Simulation summary

crystal & symmetry & system & theory & remark & result & experimental value \\
\hline
TiIrPtAu & Pmmm, no. 47 & on the lattice of TiIrPtNi & GGA-PBEsol & - & density of states within about 0.2 eV of the Fermi energy 0.393 states/eV per atom; average Fermi velocity 3.055 10⁵ m/s & - \\
V4CrNi & P4/mmm, no. 123 & - & HSEsol & - & density of states within about 0.2 eV of the Fermi energy 0.772 states/eV per atom & - \\
MgLa2Y & P4mm & +0.8% biaxial strain in the (001) plane & SCAN & - & density of states within about 0.2 eV of the Fermi energy 1.250 states/eV per atom; average Fermi velocity 2.918 10⁵ m/s; strain energy 0.184 meV/atom; mean biaxial stress (tension positive) 0.203 GPa & - \\
RuCuAl2 & Fm-3m & - & SCAN & - & density of states within about 0.2 eV of the Fermi energy 0.363 states/eV per atom; average Fermi velocity 7.594 10⁵ m/s & - \\
Nb3C & Immm, no. 71 & - & r²SCAN & - & density of states within about 0.2 eV of the Fermi energy 0.632 states/eV per atom; average Fermi velocity 3.604 10⁵ m/s; Drude plasma energy ħω_p averaged over directions 4.074 eV; (ρλ)_avg over directions 12.45 10⁻¹⁶ Ω m² & - \\
VFeP & P63/mmc & - & DFT-LDA & - & density of states within about 0.2 eV of the Fermi energy 1.087 states/eV per atom & - \\
V5Ag & Cmmm & - & HSE & - & density of states within about 0.2 eV of the Fermi energy 0.538 states/eV per atom & - \\
V2Co & Fmmm, no. 69 & - & MS1 & - & density of states within about 0.2 eV of the Fermi energy 1.175 states/eV per atom; average Fermi velocity 3.091 10⁵ m/s & - \\
Co3NiSi4 & R3 & - & DFT-LDA & - & density of states within about 0.2 eV of the Fermi energy 0.383 states/eV per atom & - \\
Al2AsSb & R-3m, no. 166 & - & r²SCAN & - & density of states within about 0.2 eV of the Fermi energy 0.346 states/eV per atom; average Fermi velocity 8.640 10⁵ m/s & - \\
PdAg & C2/m & - & HSE & - & density of states within about 0.2 eV of the Fermi energy 0.238 states/eV per atom; average Fermi velocity 9.038 10⁵ m/s & - \\
TiWPtAl3 & Amm2, no. 38 & -3% uniaxial strain along [010] & HISS & - & density of states within about 0.2 eV of the Fermi energy 0.190 states/eV per atom; strain energy 6.620 meV/atom; tension-positive uniaxial stress -4.987 GPa & - \\
TaMoSe3Te & P3m1, no. 156 & - & r²SCAN & - & density of states within about 0.2 eV of the Fermi energy 0.461 states/eV per atom & - \\
YNi3Au2 & P6/mmm, no. 191 & - & GGA-PBEsol & - & density of states within about 0.2 eV of the Fermi energy 0.904 states/eV per atom; G_Hill 67.40 GPa; E_VRH 177.2 GPa; elastic stiffness constant C11 245.2 GPa; elastic stiffness constant C12 116.0 GPa; elastic stiffness constant C13 101.0 GPa & - \\
Ge6SiC & R3m, no. 160 & -0.5% uniaxial strain along [0001] & r²SCAN & - & density of states within about 0.2 eV of the Fermi energy 0.059 states/eV per atom; strain energy 0.311 meV/atom; tension-positive uniaxial stress -0.983 GPa & - \\
CaMg4Ge3 & P4/mmm, no. 123 & - & GGA-PBEsol & - & density of states within about 0.2 eV of the Fermi energy 0.228 states/eV per atom; G_Hill 31.40 GPa; E_VRH 78.56 GPa; elastic stiffness constant C11 104.6 GPa; elastic stiffness constant C12 19.42 GPa; elastic stiffness constant C13 29.07 GPa & - \\
Sr2Au & Pnnm, no. 58 & +2.4% biaxial strain in the (010) plane & HSE & - & density of states within about 0.2 eV of the Fermi energy 0.558 states/eV per atom; strain energy 3.937 meV/atom; mean biaxial stress (tension positive) 0.597 GPa & - \\
Zr3IrRhNiAl3 & P-6 & - & WC & - & density of states within about 0.2 eV of the Fermi energy 0.478 states/eV per atom & - \\
Pd2AuZn3 & P4/mmm, no. 123 & - & LAK & - & density of states within about 0.2 eV of the Fermi energy 0.309 states/eV per atom & - \\
D019 Fe3Ga & P63/mmc, no. 194 & -1.6% biaxial strain in the (10-10) plane & optB86b-vdW & - & density of states within about 0.2 eV of the Fermi energy 0.806 states/eV per atom; electron spin polarization in an energy window around E_F 21.70 %; maximum site-projected spin moment 2.062 μ_B & unstrained Fe3Ga (Fm-3m): ordered moment = 1.7 μB (for Fe) \\
ZrCu2Sn & Fm-3m, no. 225 & - & HSE & - & density of states within about 0.2 eV of the Fermi energy 0.343 states/eV per atom; average Fermi velocity 5.608 10⁵ m/s; G_Hill 35.39 GPa; E_VRH 96.87 GPa; elastic stiffness constant C11 153.3 GPa; elastic stiffness constant C12 107.7 GPa & - \\
OsTlOCl4 & C2/m, no. 12 & +1% biaxial strain in the (100) plane & r²SCAN & - & density of states within about 0.2 eV of the Fermi energy 0.438 states/eV per atom & - \\
Au3AsSe4 & P-43m & - & r²SCAN & - & density of states within about 0.2 eV of the Fermi energy 0.538 states/eV per atom & - \\
BaCrF6 & R-3m, no. 166 & - & SOGGA11 & - & density of states within about 0.2 eV of the Fermi energy 1.008 states/eV per atom; electron spin polarization in an energy window around E_F 100 %; maximum site-projected spin moment 1.936 μ_B & - \\
YCuGa5 & P4/mmm, no. 123 & - & vdW-DF-C09 & - & density of states within about 0.2 eV of the Fermi energy 0.386 states/eV per atom & - \\
L10 VIr & - & - & TASK & - & density of states within about 0.2 eV of the Fermi energy 1.015 states/eV per atom; average Fermi velocity 4.648 10⁵ m/s & - \\
Nb4CN & C2/m & - & MS-PBEl & - & density of states within about 0.2 eV of the Fermi energy 0.420 states/eV per atom & - \\
L12 TaCo3 & Pm-3m, no. 221 & +2.4% biaxial strain in the (111) plane & DFT-LDA & - & density of states within about 0.2 eV of the Fermi energy 1.073 states/eV per atom; average Fermi velocity 2.440 10⁵ m/s; strain energy 22.80 meV/atom; mean biaxial stress (tension positive) 13.02 GPa & - \\
Al5N2As2Sb & R3m & on the lattice of Ga5N2As2Sb & GGA-PBEsol & doubtful & density of states within about 0.2 eV of the Fermi energy 0.114 states/eV per atom & - \\
InTiAl2Sb4 & I-4 & - & r²SCAN & doubtful: the run may have ended in a false, metastable or unconverged electronic or spin state & density of states within about 0.2 eV of the Fermi energy 0.278 states/eV per atom; electron spin polarization in an energy window around E_F 99.99 %; maximum site-projected spin moment 0.955 μ_B & - \\
Sc4InSiC2 & P-6m2, no. 187 & - & HSE & - & density of states within about 0.2 eV of the Fermi energy 0.210 states/eV per atom & - \\
TaRuSi & Cmcm, no. 63 & on the lattice of TaCoSi & HSE & - & density of states within about 0.2 eV of the Fermi energy 0.604 states/eV per atom & - \\